GdFe5 (P6/mmm): calculated and measured properties

### Lattice constant a
| source | value | notes |
|---|---|---|
| GGA-PBEsol | 4.912 Å | calculated |
| experiment | 4.92 Å | hexagonal |

### Volume
| source | value | notes |
|---|---|---|
| GGA-PBEsol | 13.54 Å³/atom | calculated |
| SevenNet-l3i5 (machine-learned potential) | 14.55 Å³/atom | calculated |
| experiment | 14.36 Å³/atom | diffraction |

### Lattice constant c
| source | value | notes |
|---|---|---|
| GGA-PBEsol | 3.884 Å | calculated |
| experiment | 4.11 Å | hexagonal |